Calculated properties

| formula | space group | system | theory | computed bandgap energy [eV] | experiment |
|---|---|---|---|---|---|
| Ba2TiZrO6 | P4/mmm | - | hybrid DFT (HSE06) | 3.23 | Ba2TiZrO6 (alloy, Pm-3m): band gap = 3.3 eV (diffuse reflectance) |
| hexagonal LiO | P63/mmc | - | DFT (r2SCAN) | 2.52 | optical gap = 3.0 eV (powder, 295 K, UV/Vis diffuse reflectance) |
| InAlSeTe | #156 | two-dimensional crystal, 1 ML | rev-vdW-DF2 | 1.93 | - |
| rutile GeO2 | P42/mnm | - | PW91 | 1.51 | optical gap = 5.35 eV (rutile, direct-allowed transition) |